formula  space group  system  method  remark  result  measured
w-boron nitride  -  -  rev-vdW-DF2  -  bulk modulus 378 GPa  bulk modulus = 400 GPa (wurtzite, 300 K)
matlockite-type BaFCl  P4/nmm  +0.5% uniaxial strain along [110]  PBE  -  a-axis length 4.449 Å; c lattice constant 7.321 Å; mass density 4.395 g/cm³; ⟨d_NN⟩ 2.868 Å; shortest Ba–neighbor distance in the first coordination shell 2.680 Å; longest center-to-vertex distance in the Ba coordination polyhedron 2.680 Å  unstrained BaFCl (tetragonal, P4/nmm): density = 4.51 g/cm³ (291 K); unstrained BaFCl (E01 type, P4/nmm): a = 4.38, c = 7.23 Å (X-ray diffraction)
ordered Hf0.5Zr0.5GeO4  I-4  -  SevenNet-0 (machine-learned potential)  -  bulk modulus 208 GPa  -
cubic perovskite cesium germanium chloride  -  -  optB88-vdW  -  mean atomic volume 29.9 Å3/atom  -
In2GaAlO6  Cm  -  MACE-MPA-0 (machine-learned potential)  -  mean atomic volume 12.3 Å3/atom  -
Si2GeO6  C222  -1.6% biaxial strain in the (001) plane  PBEsol  -  calculated minimum direct band gap 4.615 eV  -
BiOBr  Pnma  +1.5% biaxial strain in the (001) plane  r2SCAN  -  softest optical mode frequency at q = 0 (negative if unstable) 29.06 cm⁻¹; ε_∞ (isotropic average) 5.646; static refractive index n(0) averaged over directions 2.376  BiOBr (layered BiOBr, P4/nmm): refractive index = 2.2 (nanostructure, at 1550 nm, in the basal plane, spectral ellipsometry)
GeSe2  -  sheet, +3.2% biaxial strain in its plane  PBEsol  without LO-TO splitting  highest optical phonon frequency at Γ 279 cm⁻¹  -
antifluorite K2O  Fm-3m  +0.8% uniaxial strain along [111]  PET-OMAD-S (machine-learned potential)  without LO-TO splitting  highest optical phonon frequency at Γ 198 cm⁻¹  -
NbZrSr2O6  P4/mmm  -  PBE  -  D(E) averaged from about 0.2 eV below to about 0.2 eV above E_F 0.258 states/eV per atom  -
InSc4GaN6  C2/m  -  PET-OMAD-S (machine-learned potential)  -  mean atomic volume 11.1 Å3/atom  -
ordered Zr0.75Hf0.25O2  C2/c  -  PBE  doubtful: it includes the strain energy of another functional's geometry  E_form -3.43 eV/atom  -